compound & space group & system & theory & result & measured \\
\hline
P2Se & P21/m & +1.5% biaxial strain in the (001) plane & rVV10 & strain energy per atom 2.946 meV atom⁻¹; mean in-plane stress σ∥ (positive = tensile) 1.363 GPa & - \\
CrB-type VB & Cmcm, orthorhombic & - & r2SCAN & theoretical density 5.703 g/cm3; average nearest-neighbor distance 2.007 angstrom; cell length a 3.034 angstrom; cell length b 8.011 angstrom; c lattice constant 2.959 angstrom; average distance from the V site to its 7 nearest neighbors 2.251 angstrom & density = 5.44 g/cm³ (CrB type, pycnometry), a = 3.059, b = 8.046, c = 2.971 Å (polycrystal, X-ray diffraction, on the paper's own axes) \\